{"formula": "intermetallic Sc2Fe3Ru", "sg": "P6_3/mmc", "xc": "r2SCAN", "magnetic moment [μB per atom]": 1.04}
{"formula": "hafnium gallium carbide Hf4GaC2", "sg": "Cmcm", "xc": "r2SCAN", "volume [Å³ per atom]": 15.7}
{"formula": "intermetallic GdAg2", "sg": "I4/mmm", "xc": "r2SCAN", "mean energy of a set of vacancies [eV]": 1.32}
{"formula": "neodymium platinum silicide NdPt2Si2", "sg": "P4/nmm", "xc": "r2SCAN", "formation energy [eV per atom]": -1.19}
{"formula": "Cu6CdGeS8", "sg": "F-43m", "case": "(110) surface", "xc": "the study of adsorption in HSE06 (starting from r2SCAN's structures)", "adsorption energy of H by HSE06 [eV]": -0.96}
{"formula": "Al2CS", "sg": "I-42d", "case": "Zn_Al", "xc": "the study of a defect (r2SCAN, along one configuration coordinate)", "width of the defect's emission band at half its height, at 300 K [eV]": 0.37, "defect's Huang-Rhys factor": 6.7}
{"formula": "KNaPrNbO5", "sg": "P4/nmm", "case": "Pr_i", "xc": "the study of a defect in HSE06 (on r2SCAN's structures)", "remark": "4f levels left out", "defect's donor level by HSE06, below the conduction-band bottom [eV]": 0.36, "defect's deepest level by HSE06, from the nearer band edge [eV]": 0.96}
{"formula": "intermetallic HfNi4Pd", "sg": "F-43m", "xc": "r2SCAN", "largest atomic moment [μB]": 0.36, "magnetisation [T]": 0.18, "size of the spin polarisation at Fermi level [%]": 55, "lead of parallel spins over the best other order [meV per magnetic atom]": 4}
{"formula": "barium tantalum oxide Ba3Ta2O8", "sg": "R-3m", "xc": "HSE06", "calculated band gap [eV]": 6.06}
{"formula": "ordered AgAlSe1.5S0.5(101) surface", "sg": "C2", "xc": "r2SCAN", "surface energy [J/m²]": 0.48}
{"formula": "intermetallic TbDy(0001) surface", "sg": "P-6m2", "xc": "r2SCAN", "adsorption energy of whole NH3 in r2SCAN [eV]": -0.86}
{"formula": "ordered Ga0.125Al0.875N", "sg": "Cm", "xc": "r2SCAN", "electron effective mass [electron masses]": 0.31}
{"formula": "cadmium zinc selenide CdZn2Se3", "sg": "Cc", "case": "(33-1)-oriented surface", "xc": "r2SCAN+rVV10", "surface energy [J/m²]": 0.52}
{"formula": "Ca2ZnTeO6", "sg": "P21/c", "xc": "r2SCAN", "volume [Å³ per atom]": 11.8}
{"formula": "tantalum niobium carbide TaNb2C3", "sg": "C2/m", "case": "dilute-limit S incorporation", "xc": "r2SCAN", "heat of solution of S on C's site [eV]": 0.88, "heat of solution of S on C's site at saturation [eV]": 2.26, "change of volume by one atom of S on C's site [Å³]": 10.5}
{"formula": "erbium protactinium oxide ErPaO4", "sg": "P4/mmm", "xc": "r2SCAN", "formation energy [eV per atom]": -4.05}
{"formula": "D019 Fe3Ge", "case": "elements: metals", "xc": "r2SCAN", "energy of the cheapest swap of two unlike atoms [eV]": 1.65}
{"formula": "Th3Pd5-type Er3Si5", "xc": "r2SCAN", "bulk modulus [GPa]": 86}
{"formula": "AlSiP3", "sg": "Pnma", "xc": "r2SCAN+rVV10", "formation energy [eV per atom]": -0.39}
{"formula": "rubidium tin telluride Rb2SnTe5", "sg": "I4/mcm", "case": "(101)-oriented surface", "xc": "r2SCAN+rVV10", "remark": "may be polar", "surface energy [J/m²]": 0.39}
{"formula": "intermetallic Y2MgIr2", "sg": "P4/mbm", "xc": "r2SCAN", "magnetic moment [μB per atom]": 0.00}
{"formula": "cadmium titanium oxide Cd2TiO4", "sg": "Fd-3m", "xc": "r2SCAN", "electronic permittivity by r2SCAN": 4.50}
{"formula": "intermetallic BaIn4(110) surface", "sg": "I4/mmm", "xc": "r2SCAN", "work function [eV]": 3.56}
{"formula": "Pt2TiSi", "sg": "Cmcm", "xc": "r2SCAN", "density [g/cm³]": 12.89, "energy above competing phases [meV/atom]": 52, "cohesive energy [eV/atom]": 6.12, "states at Fermi level [per eV per atom]": 0.51}
{"formula": "Nb3MnFe8", "sg": "R3m", "xc": "r2SCAN", "volume [Å³ per atom]": 13.4}
{"formula": "γ-tantalum oxynitride", "case": "P_i", "xc": "the study of a defect (r2SCAN, against HSE06's band edges)", "defect's formation energy in mid-gap, under the growth that favours it [eV]": 0.92, "interstitial's formation energy in mid-gap, from its element [eV]": 0.61}
{"formula": "barium zirconium fluoride BaZr2F10", "sg": "C2/c", "observed": "volume 14.96 Å³/atom (diffraction)", "xc": "r2SCAN", "volume [Å³ per atom]": 15.4}
{"formula": "intermetallic Na2Zn3", "sg": "R-3m", "xc": "r2SCAN", "formation energy [eV per atom]": -0.01}
{"formula": "Mg2GaPN4", "sg": "Pmn2_1", "xc": "HSE06", "calculated least direct gap [eV]": 4.05}
{"formula": "iron aluminum silicide Fe8Al2Si", "sg": "C2/m", "xc": "r2SCAN", "volume [Å³ per atom]": 12.0}
{"formula": "Ti3GeO8", "sg": "P2/m", "xc": "HSE06", "calculated least direct gap [eV]": 3.19}
{"formula": "keithconnite (Pd20Te7)", "xc": "RPBE", "adsorption energy of H by RPBE [eV]": -0.41, "adsorption energy of OOH by RPBE [eV]": 3.912, "adsorption energy of H less that of OOH by RPBE [eV]": -4.32}